First-principles data

| Compound | Space group | Case | Theory | Result | measured |
|---|---|---|---|---|---|
| WMo | #67 | (010) in-plane biaxial strain of -1% | MACE-MPA-0 (machine-learned potential) | lowest Γ-point phonon frequency excluding acoustic modes (imaginary reported as negative) 109.3 1/cm | - |
| In6P5As | #156 | - | PET-OMat-S (machine-learned potential) | lowest Γ-point phonon frequency excluding acoustic modes (imaginary reported as negative) 31.78 1/cm | - |
| SnPbGe2 | Pmm2 | -1.6% biaxial strain in the (100) plane | PBEsol | lowest Γ-point phonon frequency excluding acoustic modes (imaginary reported as negative) 23.15 1/cm | - |
| BaHgS2 | R-3m | - | r²SCAN | lowest Γ-point phonon frequency excluding acoustic modes (imaginary reported as negative) 59.23 1/cm | - |
| CdI2-type SnSe2 | - | - | PBE+D3(BJ) | lowest Γ-point phonon frequency excluding acoustic modes (imaginary reported as negative) 123.5 1/cm | - |
| GeC2O6 | #21 | - | PBE | lowest Γ-point phonon frequency excluding acoustic modes (imaginary reported as negative) -253.4 1/cm; ε∞ (isotropic average) 3.189; n_avg (long-wavelength limit, mean over directions) 1.786 | - |
| Hf3Ti5N8 | #115 | - | SevenNet-l3i5 (machine-learned potential) | lowest Γ-point phonon frequency excluding acoustic modes (imaginary reported as negative) 100.4 1/cm | - |
| GaS | - | sheet | PBE+D3(BJ) | lowest Γ-point phonon frequency excluding acoustic modes (imaginary reported as negative) 67.07 1/cm | - |
| ReO3-type WO3 | - | biaxially strained by +1.6% in the (110) plane, cell otherwise fixed | PBE+rVV10L | lowest Γ-point phonon frequency excluding acoustic modes (imaginary reported as negative) -338.4 1/cm | - |
| Sc2O3 | #191 | - | PBEsol | lowest Γ-point phonon frequency excluding acoustic modes (imaginary reported as negative) 143.8 1/cm; ε∞ (isotropic average) 4.117; n_avg (long-wavelength limit, mean over directions) 2.029 | Sc2O3 (Ia-3): electronic permittivity 4 (square of refractive index), refractive index 1.9943 (single crystal, at 589.3 nm, small-prism refractometry) |
| SrSe2 | #139 | - | PBE+D3(BJ) | lowest Γ-point phonon frequency excluding acoustic modes (imaginary reported as negative) 38.34 1/cm | - |
| GeSiN2O | #8 | - | PBEsol | lowest Γ-point phonon frequency excluding acoustic modes (imaginary reported as negative) 208.5 1/cm | - |
| CuInTe2 | #12 | - | PBE | lowest Γ-point phonon frequency excluding acoustic modes (imaginary reported as negative) 45.04 1/cm | - |
| GeC | #156 | biaxially strained by -4.5% in the (0001) plane, cell otherwise fixed | PBEsol | lowest Γ-point phonon frequency excluding acoustic modes (imaginary reported as negative) 101.2 1/cm | - |
| LaYO3 | P-3m1 | - | r²SCAN | lowest Γ-point phonon frequency excluding acoustic modes (imaginary reported as negative) 70.56 1/cm; ε∞ (isotropic average) 4.325; n_avg (long-wavelength limit, mean over directions) 2.080; birefringence (ne − no) -0.028 | - |
| Ta6ZrSiC4 | #187 | - | MACE-MPA-0 (machine-learned potential) | lowest Γ-point phonon frequency excluding acoustic modes (imaginary reported as negative) 38.02 1/cm | - |